{"formula": "CaO12Pt2Sr7", "sg": "R32", "case": "temp. 300 K", "xc": "r2SCAN meta-GGA", "κL along a [W/m·K]": 3.7, "κph ∥ b [W/m·K]": 3.7, "lattice thermal conductivity κl in the c direction [W/m·K]": 4.7}
{"formula": "NiO8P2V", "sg": "P21/m", "case": "temp. 600 K", "xc": "r2SCAN+U", "lattice thermal conductivity (kL) [W/m·K]": 4.9, "kL (no isotope scattering) [W/m·K]": 4.9, "lattice thermal conductivity of a polycrystal with 100 nm grains [W/m·K]": 3.7, "lattice thermal diffusivity [mm²/s]": 1.5, "heat capacity at constant volume (Cv) [MJ/(m³ K)]": 3.22, "heat-capacity-weighted anharmonic linewidth (% of frequency)": 3.0}
{"formula": "Ba2GaS5Sc", "sg": "Cmc21", "case": "temp. 300 K", "xc": "r2SCAN+rVV10", "lattice thermal conductivity (kL) [W/m·K]": 2.8, "kL (no isotope scattering) [W/m·K]": 2.8, "lattice thermal conductivity of a polycrystal with 100 nm grains [W/m·K]": 1.9, "lattice thermal diffusivity [mm²/s]": 1.8, "heat capacity at constant volume (Cv) [MJ/(m³ K)]": 1.54, "heat-capacity-weighted anharmonic linewidth (% of frequency)": 1.6}
{"formula": "Co2CuO8P2", "sg": "P-1", "case": "temp. 600 K", "xc": "r2SCAN+U", "κL along a [W/m·K]": 5.2, "κph ∥ b [W/m·K]": 4.7, "lattice thermal conductivity κl in the c direction [W/m·K]": 4.0}
{"formula": "ordered Ga0.75Al0.25P", "sg": "P-43m", "case": "temp. 300 K", "xc": "r2SCAN meta-GGA", "lattice thermal conductivity (kL) [W/m·K]": 59, "kL (no isotope scattering) [W/m·K]": 61, "lattice thermal conductivity of a polycrystal with 100 nm grains [W/m·K]": 13, "lattice thermal diffusivity [mm²/s]": 34, "heat capacity at constant volume (Cv) [MJ/(m³ K)]": 1.75, "heat-capacity-weighted anharmonic linewidth (% of frequency)": 0.56}
{"formula": "AlGeTe", "sg": "R-3m", "case": "temp. 300 K", "xc": "r2SCAN+rVV10", "lattice thermal conductivity (kL) [W/m·K]": 19, "kL (no isotope scattering) [W/m·K]": 22, "lattice thermal conductivity of a polycrystal with 100 nm grains [W/m·K]": 8.5, "lattice thermal diffusivity [mm²/s]": 14, "heat capacity at constant volume (Cv) [MJ/(m³ K)]": 1.35, "heat-capacity-weighted anharmonic linewidth (% of frequency)": 0.40}
{"formula": "MgCd4Te5", "sg": "R3m", "case": "at 300 K", "xc": "r2SCAN+rVV10", "lattice thermal conductivity (kL) [W/m·K]": 4.2, "kL (no isotope scattering) [W/m·K]": 4.2, "lattice thermal conductivity of a polycrystal with 100 nm grains [W/m·K]": 2.0, "lattice thermal diffusivity [mm²/s]": 3.6, "heat capacity at constant volume (Cv) [MJ/(m³ K)]": 1.17, "heat-capacity-weighted anharmonic linewidth (% of frequency)": 2.2}
{"formula": "1T-PtSe2", "case": "temp. 600 K", "xc": "r2SCAN+rVV10", "lattice thermal conductivity (kL) [W/m·K]": 18, "kL (no isotope scattering) [W/m·K]": 18, "lattice thermal conductivity of a polycrystal with 100 nm grains [W/m·K]": 11, "lattice thermal diffusivity [mm²/s]": 9.1, "heat capacity at constant volume (Cv) [MJ/(m³ K)]": 1.93, "heat-capacity-weighted anharmonic linewidth (% of frequency)": 0.81}
{"formula": "Al9Mn3Si", "sg": "P63/mmc", "case": "temp. 300 K", "xc": "r2SCAN meta-GGA", "remark": "metallic, and in good metals electrons carry most of the heat; the lattice part leaves out scattering by electrons, so may be too high", "lattice thermal conductivity (kL) [W/m·K]": 7.3, "kL (no isotope scattering) [W/m·K]": 7.3, "lattice thermal conductivity of a polycrystal with 100 nm grains [W/m·K]": 5.3, "lattice thermal diffusivity [mm²/s]": 2.9, "heat capacity at constant volume (Cv) [MJ/(m³ K)]": 2.54, "heat-capacity-weighted anharmonic linewidth (% of frequency)": 0.72}
{"formula": "AsPSnZn", "sg": "R3m", "case": "temp. 300 K", "observed": "AsPSnZn (alloy, I-42d): thermal conductivity = 2.3 W/(m K) (300 K, flash thermal diffusivity)", "xc": "r2SCAN meta-GGA", "lattice thermal conductivity (kL) [W/m·K]": 20, "kL (no isotope scattering) [W/m·K]": 22, "lattice thermal conductivity of a polycrystal with 100 nm grains [W/m·K]": 7.4, "lattice thermal diffusivity [mm²/s]": 13, "heat capacity at constant volume (Cv) [MJ/(m³ K)]": 1.60, "heat-capacity-weighted anharmonic linewidth (% of frequency)": 0.84}
{"formula": "BiO5PV", "sg": "P-1", "case": "temp. 300 K", "xc": "r2SCAN+U", "lattice thermal conductivity (kL) [W/m·K]": 5.2, "kL (no isotope scattering) [W/m·K]": 5.2, "lattice thermal conductivity of a polycrystal with 100 nm grains [W/m·K]": 3.2, "lattice thermal diffusivity [mm²/s]": 2.3, "heat capacity at constant volume (Cv) [MJ/(m³ K)]": 2.28, "heat-capacity-weighted anharmonic linewidth (% of frequency)": 1.6}
{"formula": "Ca2NbO6Y", "sg": "P21/c", "case": "temp. 300 K", "xc": "r2SCAN meta-GGA", "κL along a [W/m·K]": 2.6, "κph ∥ b [W/m·K]": 2.6, "lattice thermal conductivity κl in the c direction [W/m·K]": 2.7}
{"formula": "CrCu2Se4", "sg": "I-42m", "case": "temp. 300 K", "xc": "r2SCAN+rVV10", "κL along a [W/m·K]": 6.2, "κph ∥ b [W/m·K]": 6.2, "lattice thermal conductivity κl in the c direction [W/m·K]": 1.4}
{"formula": "MnNiSe2", "sg": "P-3m1", "case": "temp. 600 K", "xc": "r2SCAN meta-GGA", "lattice thermal conductivity (kL) [W/m·K]": 1.8, "kL (no isotope scattering) [W/m·K]": 1.8, "lattice thermal conductivity of a polycrystal with 100 nm grains [W/m·K]": 1.7, "lattice thermal diffusivity [mm²/s]": 0.80, "heat capacity at constant volume (Cv) [MJ/(m³ K)]": 2.30, "heat-capacity-weighted anharmonic linewidth (% of frequency)": 5.6}
{"formula": "As2CaO8Zr", "sg": "I-4m2", "case": "temp. 600 K", "xc": "r2SCAN meta-GGA", "κL along a [W/m·K]": 3.8, "κph ∥ b [W/m·K]": 3.8, "lattice thermal conductivity κl in the c direction [W/m·K]": 5.7}
{"formula": "CoLi8O6", "sg": "P63cm", "case": "temp. 300 K", "xc": "r2SCAN+U", "lattice thermal conductivity (kL) [W/m·K]": 6.9, "kL (no isotope scattering) [W/m·K]": 7.0, "lattice thermal conductivity of a polycrystal with 100 nm grains [W/m·K]": 4.9, "lattice thermal diffusivity [mm²/s]": 2.2, "heat capacity at constant volume (Cv) [MJ/(m³ K)]": 3.21, "heat-capacity-weighted anharmonic linewidth (% of frequency)": 2.4}
{"formula": "BBiCo2O10P2", "sg": "P21/m", "case": "temp. 300 K", "xc": "r2SCAN+U", "lattice thermal conductivity (kL) [W/m·K]": 3.5, "kL (no isotope scattering) [W/m·K]": 3.5, "lattice thermal conductivity of a polycrystal with 100 nm grains [W/m·K]": 2.4, "lattice thermal diffusivity [mm²/s]": 1.4, "heat capacity at constant volume (Cv) [MJ/(m³ K)]": 2.46, "heat-capacity-weighted anharmonic linewidth (% of frequency)": 2.0}
{"formula": "B6BrK3O10", "sg": "R3m", "case": "temp. 300 K", "xc": "r2SCAN meta-GGA", "lattice thermal conductivity (kL) [W/m·K]": 2.4, "kL (no isotope scattering) [W/m·K]": 2.4, "lattice thermal conductivity of a polycrystal with 100 nm grains [W/m·K]": 2.0, "lattice thermal diffusivity [mm²/s]": 1.3, "heat capacity at constant volume (Cv) [MJ/(m³ K)]": 1.85, "heat-capacity-weighted anharmonic linewidth (% of frequency)": 2.2}
{"formula": "Na2LiAlP2", "sg": "Cmce", "case": "at 300 K", "xc": "r2SCAN meta-GGA", "κL along a [W/m·K]": 4.3, "κph ∥ b [W/m·K]": 2.4, "lattice thermal conductivity κl in the c direction [W/m·K]": 4.1}
{"formula": "chalcopyrite GaAs0.5P0.5", "sg": "I-42d", "case": "temp. 300 K", "observed": "GaAs0.5P0.5 (alloy, F-43m): thermal conductivity = 0.14 W/(cm K) (polycrystal, 273 K, Te-, Se- or Si-doped, n = 2-4e18 cm-3)", "xc": "r2SCAN meta-GGA", "lattice thermal conductivity (kL) [W/m·K]": 41, "kL (no isotope scattering) [W/m·K]": 42, "lattice thermal conductivity of a polycrystal with 100 nm grains [W/m·K]": 12, "lattice thermal diffusivity [mm²/s]": 24, "heat capacity at constant volume (Cv) [MJ/(m³ K)]": 1.74, "heat-capacity-weighted anharmonic linewidth (% of frequency)": 0.52}
{"formula": "ZnAlAsS", "sg": "R3m", "case": "at 600 K", "xc": "r2SCAN meta-GGA", "lattice thermal conductivity (kL) [W/m·K]": 7.7, "kL (no isotope scattering) [W/m·K]": 7.8, "lattice thermal conductivity of a polycrystal with 100 nm grains [W/m·K]": 4.4, "lattice thermal diffusivity [mm²/s]": 4.1, "heat capacity at constant volume (Cv) [MJ/(m³ K)]": 1.89, "heat-capacity-weighted anharmonic linewidth (% of frequency)": 2.4}
{"formula": "As2MgSr2", "sg": "Cmc21", "case": "temp. 300 K", "xc": "r2SCAN+rVV10", "κL along a [W/m·K]": 3.5, "κph ∥ b [W/m·K]": 2.0, "lattice thermal conductivity κl in the c direction [W/m·K]": 2.8}
{"formula": "double perovskite DyO6RuSr2", "case": "temp. 600 K", "xc": "r2SCAN meta-GGA", "κL along a [W/m·K]": 1.7, "κph ∥ b [W/m·K]": 1.7, "lattice thermal conductivity κl in the c direction [W/m·K]": 1.8}
{"formula": "CrGaO6Te", "sg": "P42nm", "case": "temp. 300 K", "xc": "r2SCAN+U", "lattice thermal conductivity (kL) [W/m·K]": 27, "kL (no isotope scattering) [W/m·K]": 28, "lattice thermal conductivity of a polycrystal with 100 nm grains [W/m·K]": 13, "lattice thermal diffusivity [mm²/s]": 9.6, "heat capacity at constant volume (Cv) [MJ/(m³ K)]": 2.82, "heat-capacity-weighted anharmonic linewidth (% of frequency)": 0.77}
{"formula": "La2MgO6Pd", "sg": "P21/c", "case": "temp. 300 K", "xc": "r2SCAN meta-GGA", "lattice thermal conductivity (kL) [W/m·K]": 4.7, "kL (no isotope scattering) [W/m·K]": 4.7, "lattice thermal conductivity of a polycrystal with 100 nm grains [W/m·K]": 3.0, "lattice thermal diffusivity [mm²/s]": 1.7, "heat capacity at constant volume (Cv) [MJ/(m³ K)]": 2.67, "heat-capacity-weighted anharmonic linewidth (% of frequency)": 2.2}
{"formula": "ordered Ba3Sb0.5P1.5", "sg": "P21/m", "case": "temp. 300 K", "xc": "r2SCAN+rVV10", "κL along a [W/m·K]": 0.77, "κph ∥ b [W/m·K]": 1.5, "lattice thermal conductivity κl in the c direction [W/m·K]": 1.0}
{"formula": "NiMoO4", "sg": "Cmcm", "case": "at 300 K", "xc": "r2SCAN+U", "κL along a [W/m·K]": 11, "κph ∥ b [W/m·K]": 9.3, "lattice thermal conductivity κl in the c direction [W/m·K]": 8.6}
{"formula": "HfP2S6", "sg": "R3", "case": "temp. 600 K", "xc": "r2SCAN+rVV10", "lattice thermal conductivity (kL) [W/m·K]": 2.6, "kL (no isotope scattering) [W/m·K]": 2.6, "lattice thermal conductivity of a polycrystal with 100 nm grains [W/m·K]": 1.8, "lattice thermal diffusivity [mm²/s]": 1.5, "heat capacity at constant volume (Cv) [MJ/(m³ K)]": 1.70, "heat-capacity-weighted anharmonic linewidth (% of frequency)": 2.4}
{"formula": "Ca3Ga2N4", "sg": "C2/m", "case": "temp. 300 K", "xc": "r2SCAN meta-GGA", "κL along a [W/m·K]": 8.3, "κph ∥ b [W/m·K]": 12, "lattice thermal conductivity κl in the c direction [W/m·K]": 8.7}
{"formula": "BaNiO6Te", "sg": "P312", "case": "temp. 600 K", "xc": "r2SCAN+U", "κL along a [W/m·K]": 5.2, "κph ∥ b [W/m·K]": 5.2, "lattice thermal conductivity κl in the c direction [W/m·K]": 2.5}
{"formula": "monoclinic double perovskite HoNbO6Sr2", "case": "temp. 300 K", "xc": "r2SCAN meta-GGA", "lattice thermal conductivity (kL) [W/m·K]": 2.8, "kL (no isotope scattering) [W/m·K]": 2.8, "lattice thermal conductivity of a polycrystal with 100 nm grains [W/m·K]": 2.2, "lattice thermal diffusivity [mm²/s]": 1.2, "heat capacity at constant volume (Cv) [MJ/(m³ K)]": 2.43, "heat-capacity-weighted anharmonic linewidth (% of frequency)": 3.4}
{"formula": "BaS3Sr2", "sg": "Immm", "case": "temp. 300 K", "xc": "r2SCAN+rVV10", "lattice thermal conductivity (kL) [W/m·K]": 6.0, "kL (no isotope scattering) [W/m·K]": 6.1, "lattice thermal conductivity of a polycrystal with 100 nm grains [W/m·K]": 3.5, "lattice thermal diffusivity [mm²/s]": 4.4, "heat capacity at constant volume (Cv) [MJ/(m³ K)]": 1.36, "heat-capacity-weighted anharmonic linewidth (% of frequency)": 1.4}